First-principles data

La2AgC3O9F in P-6m2, #187 / DFT-LDA / volume per atom 12 Å^3/atom
bcc Al / HSEsol / average DOS within approximately ±0.2 eV of the Fermi level 0.363 states/eV per atom
Hf4ZnC2P in P-6m2 / r2SCAN meta-GGA / formation enthalpy -0.9 eV per atom
MgGa4P4S in R3m / r2SCAN meta-GGA / volume per atom 21 Å^3/atom
TiCs2TeO6 in Fm-3m, #225 / HSE06 hybrid DFT / volume per atom 13 Å^3/atom
In5N2PAs2 in R3m, +0.8% biaxial strain in the (0001) plane / DFT (PBEsol) / frequency of the lowest Γ-point optical mode (negative values denote imaginary frequencies) 31.44 1/cm
zinc-blende GaN in F-43m, +1% biaxial strain in the (110) plane / PET-OMat-S (machine-learned potential) / direction-averaged lattice contribution to the thermal conductivity at 300 K 163.5 W/m·K / directionally averaged lattice thermal conductivity at 300 K without isotope scattering 229.4 W/m·K; vs experiment: unstrained GaN (wurtzite, P63mc): thermal conductivity 2.2 W/(cm K) (300 K)
double perovskite TaScBa2O6 in Fm-3m, #225 / PET-OMat-S (machine-learned potential) / volume per atom 14 Å^3/atom
ThTeF2 in Pmmn, #59, -1.6% [001] uniaxial strain / OFR2 / volume per atom 19 Å^3/atom
BaSiF6 in R-3m, #166, +2% [0001] uniaxial strain / PET-MAD-S 1.6 (machine-learned potential) / energy relative to the unstrained structure 1.808 meV/atom / longitudinal stress in uniaxial tension (+) or compression (−) 2.175 GPa
MgGeZn2O4 in Pmm2, #25 / HSE06+BSE / refractive index at 589 nm including excitonic effects 2.445
Na2GeMoN4 in I-4, #82, -0.8% [001] uniaxial strain / r2SCAN meta-GGA / volume per atom 14 Å^3/atom
BaPdO3 in P63mc / OFR2 / formation enthalpy -1.6 eV per atom
Bi3Ba2 in Immm, #71, biaxial ε∥ = -2%, (001) plane / DFT (PBEsol) / average DOS within approximately ±0.2 eV of the Fermi level 0.426 states/eV per atom / energy relative to the unstrained structure 8.435 meV/atom / average in-plane stress (tensile positive) -1.855 GPa
SrCaGaSbO6 in I-4 / DFT-LDA / me* 0.33 m₀
alpha-N in Pa-3, #205, at a pressure of 1.5 GPa / SevenNet-0+D3(BJ) (machine-learned potential) / volume per atom 16 Å^3/atom
Hf2NaN3 in P-3m1, #164 / GW (G0W0 from PBE) / calculated Eg^dir 3.548 eV
Zn4BeSeTe4 in Imm2, #44 / r2SCAN meta-GGA / lattice parameter a 4.191 Å / cell parameter along the b axis 21.09 Å / c lattice constant 5.906 Å / mass density 5.471 g/cm^3 / mean nearest-neighbor separation 2.512 Å / distance from tellurium to the closest atom in its first coordination shell 2.453 Å
CuGaSTe in I212121 / SevenNet-l3i5 (machine-learned potential) / formation enthalpy -0.4 eV per atom
ScInC in R-3m / DFT (PBEsol) (remark: without LO-TO splitting) / highest Γ-point phonon frequency 527 1/cm
orthorhombic PtSi / r²SCAN+SOC / formation enthalpy -0.7 eV per atom; vs experiment: formation enthalpy -120 kJ/mol (298.15 K)
V2MoS6 in R-3, #148 / rVV10 / formation enthalpy -0.9 eV per atom
TlYSe2 in R-3m, #166 / DFT (PBEsol) / lattice parameter a 4.105 Å / c lattice constant 22.84 Å / mass density 6.746 g/cm^3 / mean nearest-neighbor separation 2.950 Å / mean nearest-neighbour (NN) distance of yttrium for a coordination number of 6 2.851 Å; vs experiment: a = 4.2, c = 23.26 Å (α-NaFeO2 type); TlYSe2 (monoclinic): density 6.34 g/cm³ (X-ray)
Ca4Cl5F3 in Pm, #6 / WC / volume per atom 19 Å^3/atom